DFT results

Compound; Space group; Case; Functional; Remark; Calculated min. direct gap [eV]; experimental value
tetragonal GaAl2P3; I-4m2; (001) in-plane biaxial strain of +2%, no out-of-plane cell relaxation; HSE; -; 2.469; -
orthorhombic Hf2GeSiO8; Cmm2; -; DD-r2SCANH; -; 5.573; -
orthorhombic Ga3PN2; Cmc21; -; HSE; -; 2.902; -
Ca8N2P2TeSe; Amm2; -; r2SCAN0; -; 2.807; -
CaF2; Fm-3m; -; DFT-LDA; -; 7.301; smallest direct gap = 12.1 eV (far-UV reflectance)
monoclinic InNbO4; C2/m; -; GGA-PBEsol; -; 3.817; -
monoclinic Mo3SSe4Te; Cm; (100) in-plane biaxial strain of -3.6%, no out-of-plane cell relaxation; TASK; -; 1.608; -
orthorhombic Sb2Se5; Fdd2; -; GW (G0W0@PBEsol); -; 2.138; -
SnGeO4; P21212; -; GGA-PBEsol; -; 1.409; -
monoclinic Sr2As2O2S3; C2/m; -; r²SCAN; -; 1.572; -
Mg2HgZnTe4; Pmm2; on the lattice of Cd2HgZnTe4; B1WC; -; 1.849; -
monoclinic Pd2Cl5F3; Cm; (001) in-plane biaxial strain of -3.6%, no out-of-plane cell relaxation; PBE0; doubtful; 2.012; -
LaScO3; Imma; -; GW (G0W0@r2SCAN); -; 5.849; LaScO3 (Pnma): band gap = 6.0 eV (onset of optical conductivity)
Mg3CdO4; Imm2; on the lattice of Mg3ZnO4; GGA-PBEsol; -; 2.244; -
tetragonal Al3P2Sb; I-4m2; +2% [001] uniaxial strain, lateral dimensions fixed; TASK; -; 2.111; -
cubic spinel CdIn2O4; -; (110)-plane biaxial strain: +2%; PBEsol+D3(BJ); -; 0.881; -